Relaxed structures from a DFT study of interstitial Co in BaTiO3 (R3m)

They can include metastable forms and reference structures, such as a clean host or a free molecule. Learned potentials proposed many of the starting structures, and made any amorphous part.

A periodic cell (Ba12CoO36Ti12, charge +3, atomic moments summing to 1.9 μB), relaxed in r2SCAN with forces of up to 0.28 eV/Å left:
61
Lattice="-5.6797 6.5584 -4.6628 2.8399 8.198 4.6628 5.6797 6.5584 -4.6628" pbc="T T T"
O -2.723 9.817 -6.965
Ba 0.072 9.831 -6.975
O 1.356 12.338 -6.901
O 2.956 9.92 -6.827
Ti -0.054 13.052 -5.917
O 4.246 9.166 -4.732
Ba -2.846 11.433 -4.685
Ba 0.048 16.365 -4.692
O -2.79 6.535 -4.573
O 2.894 6.596 -4.635
O -1.431 8.999 -4.587
O 1.348 9.069 -4.556
O -0.118 11.49 -4.614
O 1.399 14.043 -4.572
O 4.206 13.971 -4.573
O 2.837 16.414 -4.599
O 1.445 18.892 -4.625
Ba 2.437 11.715 -4.369
Ti -0.035 9.764 -3.555
Ti 2.871 14.819 -3.589
Ti 5.817 9.757 -3.441
Ba 2.854 8.222 -2.366
Ba 5.671 13.077 -2.365
O 1.38 5.754 -2.274
O 4.263 5.765 -2.309
Ba -2.82 8.139 -2.296
O -0.04 8.162 -2.276
O 5.639 8.22 -2.345
O -1.466 10.652 -2.254
O 4.211 10.678 -2.287
O 7.081 10.65 -2.33
O -2.829 13.071 -2.282
Ba -0.003 13.125 -2.316
O -1.337 15.5 -2.291
O 4.302 15.626 -2.271
O -1.439 5.599 -2.16
O 1.399 10.668 -2.204
O 2.831 13.102 -2.193
O 1.448 15.594 -2.224
Ti 0.139 6.607 -1.209
Ti -2.761 11.48 -1.23
Ti 2.872 11.459 -1.247
Ti 5.721 16.237 -1.223
Ti 0.124 16.342 -1.212
Co -1.418 4.095 -1.121
O -0.146 4.853 -0.056
O 1.383 2.472 0.043
O 1.405 7.32 0.038
O 4.219 7.361 0.026
O 2.856 9.731 0.03
Ba 0.035 9.827 0.012
O 4.375 12.322 0.022
Ba 2.897 14.714 0.008
Ba -2.783 14.76 -0.022
O -1.379 12.292 0.061
O 1.421 12.299 0.12
Ti 0.039 13.099 1.044
Ti 2.919 8.134 1.083
Ti 5.795 13.06 1.077
Ba 3.247 11.249 2.047
O 1.412 9.025 2.38

A periodic cell (Ba12CoO36Ti12, charge +2, atomic moments summing to 1 μB), relaxed in r2SCAN with forces of up to 0.21 eV/Å left:
61
Lattice="-5.6797 6.5584 -4.6628 2.8399 8.198 4.6628 5.6797 6.5584 -4.6628" pbc="T T T"
O 1.404 12.289 -6.945
O -0.023 14.69 -6.926
O 1.415 17.214 -6.88
O -2.704 9.883 -6.816
O -1.402 12.202 -6.842
Ti 0.086 13.108 -5.921
Co -1.363 10.622 -5.752
O -0.072 11.401 -4.664
Ba 2.842 11.411 -4.701
Ba 0.033 16.366 -4.674
O 2.911 6.508 -4.567
O -2.78 6.561 -4.632
O 1.397 9.012 -4.6
O 4.263 8.977 -4.581
O -1.39 9.056 -4.646
O 1.432 13.87 -4.615
O 4.23 13.9 -4.633
O 2.868 16.276 -4.643
O 1.455 18.828 -4.557
Ti 5.64 9.771 -3.582
Ti 2.864 14.651 -3.617
Ti 0.079 9.728 -3.512
Ba 3.217 17.8 -2.617
Ba -2.845 8.211 -2.373
Ba -0.011 13.063 -2.372
O -2.728 3.228 -2.291
Ba 0.068 3.273 -2.328
O -1.411 5.753 -2.309
Ba 2.857 8.13 -2.315
O -0.026 8.19 -2.313
O 1.435 10.639 -2.295
O 4.224 10.629 -2.25
O -1.456 10.66 -2.288
O 2.859 13.059 -2.287
Ba 5.669 13.094 -2.32
O 4.378 15.508 -2.268
O -1.349 15.62 -2.269
O 1.433 15.564 -2.292
O 1.36 5.765 -2.227
O -2.84 13.091 -2.213
Ti -0.056 6.517 -1.277
Ti -2.821 11.444 -1.27
Ti 2.863 11.429 -1.271
Ti 0.067 16.258 -1.233
Ti 5.796 16.33 -1.247
Ba 0.043 9.795 -0.04
O -1.297 12.305 0.018
O 1.455 12.316 0.042
Ba -2.781 14.703 -0.006
Ba 2.913 14.722 -0.045
O 1.36 2.487 0.098
O -0.102 4.888 0.066
O 4.213 7.396 0.092
O 1.407 7.465 0.092
O 2.849 9.839 0.069
O 4.344 12.276 0.095
Ba 2.457 5.121 0.254
Ti 2.863 8.234 1.068
Ti 0.106 13.071 1.051
Ti 5.745 13.075 1.054
O 1.473 9.017 2.43

A periodic cell (Ba12CoO36Ti12, charge +2, atomic moments summing to 2.9 μB), relaxed in r2SCAN with forces of up to 0.14 eV/Å left:
61
Lattice="-5.6797 6.5584 -4.6628 2.8399 8.198 4.6628 5.6797 6.5584 -4.6628" pbc="T T T"
O 1.405 12.295 -6.95
O -1.405 12.271 -6.895
O -0.006 14.713 -6.927
O 1.416 17.22 -6.879
O -2.732 9.872 -6.84
Ti 0.085 13.122 -5.934
Co -1.379 10.621 -5.768
O -0.074 11.399 -4.668
Ba 2.831 11.41 -4.701
Ba 0.034 16.377 -4.664
O 2.894 6.514 -4.586
O -2.792 6.551 -4.635
O -1.384 9.01 -4.609
O 1.404 9.006 -4.59
O 4.269 8.978 -4.58
O 1.428 13.873 -4.621
O 4.229 13.901 -4.634
O 2.866 16.278 -4.639
O 1.446 18.837 -4.556
Ti 5.646 9.766 -3.581
Ti 2.86 14.647 -3.619
Ti 0.091 9.705 -3.483
Ba 3.222 17.798 -2.609
Ba -2.835 8.209 -2.373
Ba -0.008 13.054 -2.377
O -2.729 3.23 -2.292
O -1.404 5.753 -2.309
Ba 2.864 8.129 -2.312
O -0.012 8.187 -2.3
O 1.43 10.635 -2.297
O 4.225 10.633 -2.255
O -1.454 10.657 -2.276
O 2.855 13.059 -2.291
Ba 5.665 13.1 -2.32
O 4.377 15.51 -2.273
O -1.353 15.607 -2.262
O 1.429 15.561 -2.29
O 1.365 5.76 -2.229
O -2.837 13.089 -2.211
Ti -0.051 6.501 -1.266
Ti -2.817 11.443 -1.261
Ti 2.871 11.434 -1.27
Ti 0.061 16.247 -1.225
Ti 5.795 16.324 -1.243
Ba 0.05 9.79 -0.035
O -1.3 12.301 0.022
O 1.454 12.314 0.042
Ba -2.788 14.701 -0.003
Ba 2.905 14.726 -0.044
O 1.366 2.488 0.095
O -0.096 4.893 0.063
O 4.219 7.4 0.091
O 1.413 7.462 0.096
O 2.852 9.841 0.069
O 4.332 12.283 0.079
Ba 2.469 5.121 0.267
Ti 5.733 13.089 1.043
Ti 2.872 8.237 1.072
Ti 0.106 13.071 1.052
Ba 2.911 11.465 2.333
O 1.472 9.019 2.43

A periodic cell (Ba12CoO36Ti12, charge +1), relaxed in r2SCAN with forces of up to 0.38 eV/Å left:
61
Lattice="-5.6797 6.5584 -4.6628 2.8399 8.198 4.6628 5.6797 6.5584 -4.6628" pbc="T T T"
Ba -0.018 13.105 -9.29
O -2.86 9.846 -6.919
O 2.823 9.776 -6.869
O 1.461 12.248 -6.9
O -1.318 12.309 -6.863
O 0.146 14.702 -6.885
O 1.492 17.234 -6.913
Ti 0.097 13.045 -5.885
Ba -2.792 11.483 -4.663
O -2.906 6.493 -4.577
O -4.224 9.043 -4.588
O -1.376 9.008 -4.587
O 0.07 11.403 -4.57
Ba 2.873 11.415 -4.627
O 1.493 13.907 -4.592
O 4.277 13.934 -4.609
Ba 0.048 16.382 -4.632
O 2.859 16.37 -4.611
O 2.762 6.604 -4.469
O 1.433 8.903 -4.501
O 4.358 9.047 -4.536
O -1.383 13.94 -4.492
Ti -0.008 9.791 -3.55
Ti 5.754 9.844 -3.592
Ti 2.877 14.69 -3.61
Co 1.354 7.352 -3.344
Ba -2.801 8.161 -2.351
O 1.458 5.778 -2.255
O 0.03 8.189 -2.252
O -1.407 10.661 -2.256
Ba 0.013 13.073 -2.332
O 2.857 13.063 -2.324
Ba 5.699 13.092 -2.311
O 1.335 15.612 -2.311
O 4.279 15.554 -2.257
Ba 2.826 17.991 -2.318
O -1.354 5.731 -2.249
O 1.5 10.625 -2.237
O 4.313 10.709 -2.228
O -2.808 13.108 -2.234
O -1.426 15.605 -2.214
Ba 3.225 8.318 -2.071
Ti -0.05 16.404 -1.257
Ti -0.005 6.515 -1.225
Ti -2.806 11.413 -1.222
Ti 2.853 11.409 -1.213
Ti 5.653 16.349 -1.238
Ba 2.547 14.58 -0.258
Ba 0.044 9.805 0.014
O 0.058 4.915 0.07
O 1.497 7.402 0.108
O 2.881 9.853 0.11
O -1.419 12.264 0.105
O 1.359 12.255 0.086
O 4.275 12.334 0.085
O 7.059 12.338 0.09
Ti -0.057 13.066 1.102
Ti 5.654 13.06 1.108
Ti 2.861 8.122 1.18
Ba 2.821 11.455 2.328
O 1.386 8.998 2.468

A periodic cell (Ba12CoO36Ti12, charge +1, atomic moments summing to 2 μB), relaxed in r2SCAN with forces of up to 0.23 eV/Å left:
61
Lattice="-5.6797 6.5584 -4.6628 2.8399 8.198 4.6628 5.6797 6.5584 -4.6628" pbc="T T T"
Ba -0.007 13.1 -9.296
O -2.833 9.815 -6.925
O 2.844 9.789 -6.892
O -1.329 12.317 -6.867
O 1.458 12.252 -6.904
O 0.106 14.712 -6.88
O 1.486 17.231 -6.913
Ti 0.092 13.038 -5.877
Ba -2.786 11.476 -4.65
O -2.877 6.496 -4.576
O -4.224 9.041 -4.593
O -1.357 8.997 -4.58
O 1.433 8.987 -4.568
O 0.053 11.43 -4.57
Ba 2.882 11.42 -4.63
O 1.489 13.905 -4.592
O 4.263 13.927 -4.579
Ba 0.049 16.382 -4.637
O 2.861 16.364 -4.604
O 2.824 6.581 -4.514
O 4.354 9.041 -4.531
O -1.391 13.953 -4.515
Ti 0.003 9.791 -3.552
Ti 5.752 9.846 -3.584
Ti 2.871 14.694 -3.609
Co 1.299 7.331 -3.303
O -1.342 5.746 -2.254
Ba -2.813 8.166 -2.349
O -1.418 10.683 -2.252
Ba 0.001 13.077 -2.337
O 2.843 13.062 -2.295
Ba 5.698 13.091 -2.308
O 1.351 15.58 -2.288
Ba 2.83 17.992 -2.326
O 1.458 5.671 -2.196
O -0.043 8.242 -2.19
O 1.504 10.616 -2.242
O 4.302 10.689 -2.217
O -2.817 13.113 -2.238
O -1.418 15.601 -2.221
O 4.279 15.558 -2.24
Ba 3.235 8.31 -2.102
Ti -0.049 16.398 -1.252
Ti -0.002 6.513 -1.215
Ti -2.812 11.422 -1.228
Ti 2.847 11.404 -1.214
Ti 5.664 16.357 -1.244
Ba 2.567 14.578 -0.284
Ba 0.041 9.809 0.018
O 0.044 4.911 0.093
O 1.5 7.399 0.089
O 2.879 9.844 0.102
O -1.409 12.272 0.101
O 1.377 12.269 0.072
O 4.277 12.341 0.089
O 7.068 12.325 0.093
Ti -0.048 13.063 1.097
Ti 5.662 13.068 1.107
Ti 2.856 8.13 1.16
Ba 2.819 11.458 2.324
O 1.397 9.005 2.45

A periodic cell (Ba12CoO36Ti12, atomic moments summing to 1 μB), relaxed in r2SCAN with forces of up to 0.37 eV/Å left:
61
Lattice="-5.6797 6.5584 -4.6628 2.8399 8.198 4.6628 5.6797 6.5584 -4.6628" pbc="T T T"
Ba 0.05 9.85 -6.978
O -2.826 9.83 -6.909
O 2.876 9.82 -6.86
O -1.443 12.223 -6.879
O 1.397 12.32 -6.907
O 0.088 14.858 -6.856
O 1.44 17.243 -6.907
Ti -0.007 13.128 -5.882
O -2.771 6.531 -4.568
Ba 0.02 6.593 -4.62
O -1.443 9.061 -4.591
O -0.042 11.486 -4.564
Ba 2.81 11.471 -4.616
O 2.835 16.401 -4.578
O 1.416 18.895 -4.588
O 2.873 6.598 -4.509
O 4.244 8.999 -4.508
O 1.343 9.074 -4.527
O 1.436 13.968 -4.544
O 4.213 13.957 -4.54
Ti -0.073 9.875 -3.572
Ti 5.687 9.79 -3.522
Ti 2.827 14.75 -3.548
Co 4.42 7.336 -3.199
Ba 0.034 3.273 -2.294
Ba -2.841 8.175 -2.317
O -1.462 10.669 -2.255
O -2.819 13.068 -2.294
Ba 0.028 13.122 -2.326
Ba 5.68 13.119 -2.305
O -1.342 15.604 -2.288
O -1.426 5.736 -2.208
O 1.357 5.793 -2.209
O -0.11 8.194 -2.216
O 4.2 10.709 -2.21
O 1.398 10.776 -2.195
O 2.838 13.155 -2.211
O 1.431 15.63 -2.242
O 4.31 15.6 -2.206
Ba 2.488 8.397 -2.11
Ti -0.052 6.508 -1.179
Ti -2.855 11.42 -1.233
Ti 2.848 11.547 -1.195
Ti 0.059 16.433 -1.243
Ti 5.712 16.382 -1.204
Ba -2.552 14.604 -0.225
Ba 2.79 4.948 0.009
Ba -0.035 9.856 0.05
Ba 5.652 9.872 0.029
O 1.379 2.48 0.081
O -0.038 4.922 0.095
O 1.405 7.421 0.14
O 4.213 7.423 0.059
O 2.814 9.854 0.135
O -1.334 12.279 0.1
O 1.441 12.33 0.143
O 4.289 12.355 0.107
Ti 2.85 8.201 1.106
Ti 0.049 13.104 1.14
Ti 5.723 13.133 1.122
O 1.421 9.036 2.46

A periodic cell (Ba12CoO36Ti12, charge -1), relaxed in r2SCAN with forces of up to 0.17 eV/Å left:
61
Lattice="-5.6797 6.5584 -4.6628 2.8399 8.198 4.6628 5.6797 6.5584 -4.6628" pbc="T T T"
Ba -0.022 9.796 -6.952
O 1.415 12.277 -6.979
O -2.797 9.822 -6.926
O 2.891 9.817 -6.885
O -1.392 12.305 -6.942
O 0.032 14.746 -6.938
Ti 0.063 13.062 -5.925
O 0.018 11.412 -4.679
Ba 2.886 11.445 -4.674
Ba -2.803 11.451 -4.669
O 1.504 13.893 -4.69
O 2.818 16.279 -4.67
Ba 0.043 16.365 -4.691
O 2.796 6.498 -4.599
O -1.388 8.953 -4.606
O 1.399 8.984 -4.631
O 4.233 9.073 -4.594
O -1.378 13.934 -4.616
O 1.421 18.84 -4.596
Ba 5.453 6.768 -4.548
Ti -0.015 9.735 -3.55
Ti 2.933 14.757 -3.601
Ti 5.764 9.887 -3.514
Ba 0.284 12.992 -2.576
Ba -2.822 8.158 -2.372
O 1.414 5.724 -2.27
O -1.372 5.776 -2.316
O 0.05 8.179 -2.301
Ba 2.855 8.175 -2.337
O -1.385 10.614 -2.33
O 1.52 10.626 -2.299
O 4.304 10.657 -2.268
O 2.928 13.066 -2.281
Ba 5.743 13.117 -2.327
O 1.41 15.554 -2.322
O 4.268 15.583 -2.325
O -2.709 13.209 -2.236
Ti -0.008 16.326 -1.275
Ti 0.025 6.483 -1.242
Ti 2.894 11.421 -1.223
Ti 5.678 16.431 -1.24
Ti -2.72 11.449 -1.147
Co -1.379 13.317 -0.728
O -0.094 14.718 -0.085
O 1.396 2.483 0.04
O 0 4.927 0.018
O -1.379 7.374 0.037
Ba 0.103 9.741 -0.033
O 2.876 9.797 0.02
O 1.462 12.258 0.044
Ba 2.849 14.704 -0.036
O 1.511 7.344 0.078
O 4.311 12.263 0.073
O -1.379 11.86 0.275
Ti 2.93 8.143 1.096
Ti 0.021 13.028 1.102
Ti 5.696 13.059 1.096
O 1.43 4.128 2.3
O 4.278 9.111 2.302
Ba 2.872 11.446 2.326
O 1.381 9.044 2.402

A periodic cell (Ba12CoO36Ti12, charge +4, atomic moments summing to 2.8 μB), relaxed in r2SCAN with forces of up to 0.18 eV/Å left:
61
Lattice="-5.6797 6.5584 -4.6628 2.8399 8.198 4.6628 5.6797 6.5584 -4.6628" pbc="T T T"
O -2.836 9.745 -6.927
O 2.826 9.864 -6.905
O -1.324 12.335 -6.937
O 1.421 12.347 -6.926
O 0.028 14.816 -6.928
Ti 0.089 13.065 -5.893
Ba -2.471 11.273 -4.91
Ba 5.649 6.546 -4.651
O 2.774 16.421 -4.652
O -2.851 6.527 -4.583
Ba -0.023 6.577 -4.631
O -1.361 8.962 -4.595
O 4.273 9.087 -4.582
O 0.088 11.469 -4.605
Ba 2.864 11.493 -4.627
O 1.402 13.98 -4.612
O 2.814 6.555 -4.487
O 1.423 9.052 -4.53
O 4.189 13.978 -4.546
Ti 2.755 14.685 -3.553
Ti 5.663 9.662 -3.518
Ti 0.099 9.809 -3.531
Ba 0.026 3.28 -2.304
Ba -2.814 8.21 -2.33
Ba 2.871 8.165 -2.294
O -1.5 10.699 -2.258
Ba -0.013 13.089 -2.328
O 2.704 13.139 -2.265
O -1.459 15.53 -2.257
O 1.361 15.573 -2.275
Ba 2.876 18.013 -2.333
O -1.399 5.745 -2.241
O 1.392 5.758 -2.167
O 0.027 8.197 -2.213
O 1.394 10.653 -2.229
O 4.178 10.728 -2.212
O 4.221 15.697 -2.217
Ba 5.252 13.368 -1.995
Ti -0.024 6.581 -1.287
Ti 2.776 11.418 -1.206
Ti 0.073 16.358 -1.218
Ti 5.678 16.475 -1.248
Ti -2.717 11.396 -1.031
Ba 5.661 9.879 0.013
O -1.456 12.309 0.029
O 1.381 2.503 0.091
O 4.179 7.406 0.103
Ba -0.015 9.805 0.059
O 2.773 9.816 0.075
O 1.354 12.308 0.101
O 7.044 12.327 0.058
O 0.123 5.035 0.223
O 1.375 7.215 0.23
O 4.227 12.324 0.161
Ti 0.052 13.141 1.113
Ti 5.68 13.117 1.105
Co 1.399 5.751 1.245
Ti 2.97 8.312 1.167
O 1.382 4.303 2.274
O 2.638 6.491 2.282
O 1.351 9.049 2.436

A periodic cell (Ba26CoO78Ti26, charge +3, atomic moments summing to 1.9 μB), relaxed in r2SCAN with forces of up to 0.12 eV/Å left:
131
Lattice="-2.8399 11.4772 -4.6628 -8.5196 -1.6396 -9.3255 -5.6797 6.5584 9.3255" pbc="T T T"
O -9.972 9.035 -11.544
O -9.945 3.94 -11.431
Ti -11.356 9.762 -10.532
O -8.663 3.208 -9.31
Ba -8.504 8.199 -9.299
O -10.007 5.768 -9.19
O -11.349 8.229 -9.237
O -12.795 10.681 -9.23
O -9.904 10.687 -9.237
O -7.109 10.665 -9.209
O -14.186 13.087 -9.194
Ti -11.352 6.615 -8.2
Ti -8.521 11.472 -8.246
Ti -8.386 1.553 -8.045
Ba -8.539 4.909 -6.963
Ba -5.671 9.802 -6.981
Ba -11.339 9.858 -6.977
O -8.542 0.013 -6.945
O -9.984 2.481 -6.863
O -7.118 2.467 -6.937
O -5.681 4.86 -6.864
O -12.787 7.421 -6.904
O -9.918 7.412 -6.895
O -7.123 7.367 -6.887
O -8.492 9.813 -6.893
O -12.741 12.294 -6.873
O -9.936 12.306 -6.885
O -11.379 4.92 -6.813
Ti -5.627 3.281 -5.857
Ti -8.503 8.2 -5.913
Ti -11.331 13.108 -5.902
Ti -11.345 3.255 -5.815
Ba -11.303 6.532 -4.668
Ba -8.491 11.472 -4.653
Ba -8.508 1.635 -4.615
O -5.676 1.614 -4.567
O -7.106 4.092 -4.551
O -8.508 6.518 -4.562
Ba -5.675 6.54 -4.644
O -12.68 9.045 -4.616
O -9.909 9.04 -4.564
O -7.042 9.048 -4.567
Ba -14.161 11.458 -4.64
O -5.64 11.519 -4.576
O -15.603 13.937 -4.551
Ba -16.998 16.373 -4.646
O -9.906 4.098 -4.531
O -4.222 4.07 -4.532
O -4.278 9.032 -4.544
O -11.321 11.454 -4.549
O -12.807 13.931 -4.536
O -9.933 13.925 -4.542
Ti -8.493 4.905 -3.569
Ti -2.814 4.903 -3.591
Ti -11.27 9.862 -3.59
Ti -14.179 14.74 -3.569
Ti -5.657 9.756 -3.532
Ba -13.81 7.972 -2.603
Ba -11.328 3.252 -2.295
Ba -5.658 3.277 -2.28
Ba -8.509 8.194 -2.326
O -5.686 8.212 -2.254
Ba -2.83 8.162 -2.285
Ba -11.342 13.109 -2.301
Ba -5.686 13.133 -2.305
O -4.197 0.882 -2.234
O -8.487 3.24 -2.212
O -12.68 5.689 -2.205
O -9.907 5.717 -2.205
O -7.076 5.766 -2.237
O -4.308 5.768 -2.178
O -11.27 8.128 -2.216
O -12.81 10.648 -2.217
O -9.914 10.663 -2.233
O -7.122 10.687 -2.234
O -4.223 10.679 -2.228
O -14.231 13.042 -2.222
O -8.535 13.089 -2.222
O -12.766 15.561 -2.206
O -2.704 3.353 -2.103
Ti -2.817 1.485 -1.168
Ti -11.259 6.5 -1.218
Ti -5.723 6.555 -1.239
Ti -14.063 11.531 -1.162
Ti -8.499 11.458 -1.238
Co -1.404 4.087 -1.056
O -1.422 2.615 0.014
Ba -8.503 4.896 0.034
Ba -11.328 9.806 0.013
Ba -5.687 9.845 0.006
Ba -8.512 14.725 0.023
O -4.308 2.504 0.138
O -11.342 4.879 0.126
O -5.777 4.906 0.133
O -12.821 7.399 0.122
O -9.913 7.367 0.126
O -7.134 7.404 0.094
O -4.278 7.489 0.135
O -8.53 9.808 0.1
O -12.804 12.236 0.101
O -9.986 12.288 0.122
O -7.075 12.312 0.099
O -11.375 14.68 0.13
Ba -3.24 5.147 0.364
Ti -5.728 3.223 1.133
Ti -8.502 8.193 1.089
Ti -11.301 13.123 1.148
Ti -5.658 13.1 1.092
Ba -8.501 11.466 2.333
Ba -11.315 6.525 2.367
Ba -5.722 6.573 2.393
O -7.074 9.033 2.425
O -5.681 11.452 2.424
O -9.928 13.911 2.447
O -7.143 4.082 2.463
O -4.264 4.112 2.518
O -8.511 6.517 2.455
O -9.973 9.023 2.452
O -7.127 13.935 2.461
O -8.523 16.346 2.45
Ti -8.523 4.904 3.434
Ti -5.658 9.844 3.379
Ti -8.478 14.752 3.438
O -5.65 8.088 4.714
Ba -8.486 8.169 4.689
O -7.067 5.703 4.785
O -4.264 5.701 4.814
O -7.098 10.652 4.786
O -8.49 13.069 4.816
Ti -5.659 6.475 5.754
O -7.096 7.397 7.107

A periodic cell (Ba26CoO78Ti26, charge +1), relaxed in r2SCAN with forces of up to 0.13 eV/Å left:
131
Lattice="-2.8399 11.4772 -4.6628 -8.5196 -1.6396 -9.3255 -5.6797 6.5584 9.3255" pbc="T T T"
O -9.909 4.118 -11.557
O -9.948 9.011 -11.565
Ti -11.363 9.828 -10.569
Ba -8.505 8.198 -9.31
O -8.506 3.269 -9.248
O -9.943 5.749 -9.242
O -11.355 8.166 -9.223
O -12.794 10.664 -9.248
O -9.928 10.662 -9.22
O -7.139 10.689 -9.216
O -14.197 13.079 -9.241
Ti -8.514 1.638 -8.239
Ti -11.358 6.551 -8.239
Ti -8.543 11.466 -8.229
Ba -8.523 4.922 -6.976
Ba -11.385 9.821 -6.982
Ba -5.708 9.857 -6.979
O -8.507 -0.036 -6.901
O -9.951 2.477 -6.898
O -7.093 2.475 -6.894
O -11.345 4.893 -6.896
O -5.703 4.906 -6.87
O -9.929 7.395 -6.888
O -7.146 7.398 -6.874
O -8.537 9.816 -6.888
O -12.796 12.285 -6.889
O -10.007 12.284 -6.85
Ti -11.346 3.278 -5.909
Ti -5.704 3.264 -5.895
Ti -8.538 8.204 -5.902
Ti -11.41 13.087 -5.889
Ba -14.524 11.29 -4.912
Ba -8.532 1.636 -4.652
Ba -11.37 6.546 -4.654
O -5.717 1.61 -4.55
Ba -5.716 6.555 -4.636
O -12.779 9.035 -4.568
O -7.096 9.035 -4.554
O -4.293 9.036 -4.564
O -10 9.074 -4.562
Ba -8.546 11.487 -4.629
O -5.696 11.453 -4.558
O -15.614 13.934 -4.567
O -9.938 4.106 -4.546
O -7.161 4.103 -4.541
O -4.298 4.084 -4.546
O -8.552 6.533 -4.545
O -11.462 11.522 -4.463
O -12.8 13.834 -4.47
O -9.887 13.967 -4.519
Ti -8.547 4.919 -3.563
Ti -2.929 4.874 -3.556
Ti -5.698 9.835 -3.574
Ti -11.402 9.797 -3.545
Ti -14.257 14.743 -3.544
Co -12.866 12.258 -3.329
Ba -11.388 3.261 -2.316
Ba -5.727 3.259 -2.304
Ba -14.229 8.197 -2.334
Ba -8.532 8.191 -2.318
Ba -2.861 8.174 -2.336
Ba -5.664 13.118 -2.337
O -4.261 0.839 -2.22
O -8.573 3.233 -2.18
O -2.867 3.26 -2.228
O -7.096 5.737 -2.218
O -4.298 5.725 -2.228
O -12.765 5.761 -2.221
O -9.981 5.755 -2.22
O -11.376 8.193 -2.237
O -5.683 8.151 -2.234
O -7.091 10.639 -2.227
O -12.775 10.687 -2.236
O -9.882 10.691 -2.201
O -4.223 10.663 -2.234
O -14.187 13.112 -2.239
O -8.42 13.082 -2.205
O -12.729 15.607 -2.209
Ba -11.014 13.305 -2.049
Ti -2.863 1.638 -1.242
Ti -5.701 6.541 -1.24
Ti -11.37 6.556 -1.236
Ti -8.458 11.434 -1.224
Ti -14.238 11.456 -1.206
Ba -0.017 0.008 0.006
Ba -8.528 4.893 0.038
Ba -2.836 4.919 0.006
Ba -5.667 9.809 0.005
Ba -11.345 9.857 0.018
Ba -8.491 14.775 0.035
O -4.26 2.481 0.095
O -1.386 2.484 0.099
O -11.349 4.852 0.096
O -5.662 4.901 0.097
O -12.797 7.391 0.103
O -9.927 7.388 0.098
O -7.131 7.368 0.099
O -4.222 7.386 0.096
O -8.506 9.803 0.105
O -12.74 12.334 0.117
O -7.063 12.284 0.088
O -9.946 12.329 0.177
O -11.352 14.775 0.152
Ti -5.674 13.092 1.048
Ti -5.635 3.297 1.08
Ti -8.521 8.168 1.092
Ti -11.372 13.113 1.155
Ba -5.671 6.542 2.339
Ba -11.364 6.556 2.339
Ba -8.559 11.45 2.322
O -4.219 4.122 2.427
O -8.538 6.566 2.435
O -9.99 9.039 2.437
O -7.086 8.993 2.423
O -4.285 9.002 2.427
O -5.697 11.383 2.361
O -7.21 13.971 2.372
O -8.558 16.393 2.434
O -7.084 4.196 2.461
O -9.974 13.972 2.462
Ti -5.696 9.763 3.405
Ti -8.59 14.782 3.416
Ti -8.528 4.956 3.45
Ba -8.545 8.197 4.676
O -7.089 5.788 4.779
O -4.295 5.754 4.776
O -5.683 8.185 4.752
O -7.2 10.618 4.756
O -8.607 13.057 4.765
Ti -5.694 6.562 5.757
O -7.136 7.411 7.097
